Compound	Symmetry	Case	measured	Theory	Result
wolframite-type ScNbO$_4$	P2/c	(001) biaxial strain, ε = +2%	-	HSE06+BSE	binding energy E$_{bind}$ of the lowest momentum-direct exciton 0.642 eV; excitation energy of the lowest-lying bright excitonic state 4.590 eV; refractive index at 589 nm including excitonic effects 2.343
Cd$_2$SnSiAs$_4$	I$\bar{4}$	-	-	HISS	cell volume per atom 25.7 Å3/atom
MoWS$_2$Se$_2$	Cm	-	MoWS2Se2 (alloy, P63/mmc): optical gap 1.74 eV (nanostructure, UV-Vis absorbance)	r2SCAN+rVV10	theoretical energy band gap 1.04 eV
In3Sn	I4/mmm	-	-	GGA-PBEsol	cell volume per atom 25.8 Å3/atom